LDA run on Ir4Co, (0001)-oriented film, film thickness ~11 Å, {111}-oriented with respect to the parent cubic axes, Pt in place of the outermost Ir finished: net spin moment = 0.2 Bohr magnetons per atom
PBEsol run on ordered Sn0.25Ge0.75O2 (P2/m), Se substitutional on O (SeO) (site 3 of 4), substituted fraction x = 1/32 finished: ΔE_sub = 5.6 eV
PBEsol run on La4As2TeS (Imma) finished: DOS within ~0.4 eV of E_F = 0.408 states/eV per atom, G_H = 38.82 GPa, Young's modulus (Voigt–Reuss–Hill average) = 98.69 GPa, Voigt-Reuss-Hill Poisson ratio ν_VRH = 0.271, polycrystalline longitudinal sound velocity = 4.437 km s⁻¹, shear sound speed (polycrystalline) = 2.487 km s⁻¹
HSE06 run on Ag9Cu(101) surface (P4/m), 6.8 Å slab (remark: doubtful: it includes the strain energy of another functional's geometry) finished: surface energy per unit area = 1.0 J/m²
mBEEF run on TaNbAl2F10 (C2/m) finished: theoretical energy band gap = 0.0 eV
SOGGA run on NbRu3(100) surface (I4/mmm), 5.8 Å slab (remark: doubtful: it includes the strain energy of another functional's geometry) finished: surface energy per unit area = 3.3 J/m²
vdW-DF2 run on Mo2GaC MAX phase (P63/mmc) finished: DOS within ~0.4 eV of E_F = 0.685 states/eV per atom
PBEsol run on ThMn12 (I4/mmm), Fe substituting for Mn (14-fold site), 1 in 24 (remark: doubtful: the cells may be in different spin or electronic states, so their differences needn't come from the stated change) finished: mean separation between the doped site and its nearest neighbour (NN) = 2.284 angstrom, relative variation of the volume per atom = 0.266 %
r²SCAN+SOC run on Au2AgZn (P4/mmm), neutral N in an interstitial position (N_i), 32-atom simulation cell, with respect to the elemental phases (remark: doubtful: it includes the strain energy of another functional's geometry) finished: formation enthalpy = 2.8 eV
HSE06 run on InAl2BP4 (Pm), neutral P monovacancy (VP) (site 4 of 4), supercell of 32 atoms finished: theoretical maximum gap around the Fermi energy = 0.816 eV, theoretical E_LUMO − E_HOMO = 0.000 eV
PBE0 run on palmierite-type Ba3V2O8 finished: theoretical maximum gap around the Fermi energy = 6.228 eV, theoretical E_LUMO − E_HOMO = 6.228 eV [observed: band gap 3.57 eV (powder, UV-vis diffuse reflectance)]
MACE-MPA-0 (machine-learned potential) run on AlPt5P (P4/mmm) finished: volume = 15 Å^3/atom
optB88-vdW run on ScAuAg, (110)-oriented film, slab thickness of about 7 Å finished: vacuum work function = 4.3 eV
HSEsol run on TiPtGa(11-20) surface (P6_3/mmc), 8.7 Å slab finished: vacuum work function = 4.9 eV
DSH run on CaSb2O4 (C2/m) finished: theoretical energy band gap = 3.9 eV
PBEsol run on Mg4Rh2Ag3(10-10) surface (P-3m1), 11.5 Å slab finished: DOS within ~0.2 eV of E_F = 0.395 states/eV per atom
r2SCAN run on Rb2TcF6 (P-3m1), neutral F self-interstitial (F_i), supercell of 27 atoms finished: displacement d_max of the most displaced host atom = 1.497 angstrom
r²SCAN+D3(BJ) run on MnRuSe2 (P-4m2), sheet, 1 layer (remark: doubtful) finished: vacuum work function = 4.5 eV
SevenNet-0 (machine-learned potential) run on MgMnNi2N (P4/mmm) finished: incompressibility = 139 GPa
PBEsol run on Ti4MnIr, (110)-oriented film, slab thickness of about 8 Å finished: vacuum work function = 4.3 eV
BLYP run on Sc2RhIn8 (P4/mmm), neutral In monovacancy (VIn) (site 3 of 3), 33-atom simulation cell, with respect to the elemental phases (remark: doubtful: it includes the strain energy of another functional's geometry) finished: formation enthalpy = 0.0 eV
vdW-DF-cx run on CaNi2Cu4(100) surface (I4/mmm), 9.3 Å slab finished: DOS within ~0.2 eV of E_F = 0.666 states/eV per atom
LDA run on SrZn2Ge2 (P4/nmm), (100) surface, 4.3 Å film (remark: doubtful: it includes the strain energy of another functional's geometry) finished: surface energy per unit area = 0.9 J/m²
PBEsol run on Ti4AuInN2 (P-6m2), Si substitutional on In (SiIn), substituted fraction x = 1/4 finished: DOS within ~0.4 eV of E_F = 0.511 states/eV per atom
PBEsol run on MoSiC2 (R3m), (11-20) surface, 9.3 Å film finished: vacuum work function = 4.7 eV
r²SCAN+D3(BJ)-ATM run on ordered Zr0.5Ti1.5C (P-3m1), N substitutional on C (NC) (next to 6 Ti), substituted fraction x = 1/12 finished: ΔE_sub = -2.1 eV
MACE-MPA-0 (machine-learned potential) run on Pt2CuAl (I4/mmm) finished: min. optical phonon freq. at Γ (imag. as negative) = 89.91 1/cm
PBEsol run on ordered Sr2Si0.5Ge0.5O4 (Cmmm) (remark: doubtful) finished: direction-averaged hole mass m_h (harmonic mean) = 1.353 m0
DD-r²SCANH run on BaGa2O4 (Cc), Sn substitutional on Ga (SnGa) (site 1 of 2), substituted fraction x = 1/8 (remark: doubtful) finished: theoretical maximum gap around the Fermi energy = 2.809 eV
r²SCAN+SOC run on TiNi2Si6 (P-3m1), Sc substitutional on Ti (ScTi), substituted fraction x = 1/4 finished: DOS within ~0.4 eV of E_F = 0.302 states/eV per atom
HSE06+D3(BJ) run on TaMoSe3Te (Cm), freestanding sheet, layer count 1 finished: E_vac − E_CBM = 5.0 eV
PET-MAD-S 1.6 (machine-learned potential) run on In2SiS3 (P-1) (remark: doubtful: it includes the strain energy of another functional's geometry) finished: formation energy from the elements = -0.6 eV atom⁻¹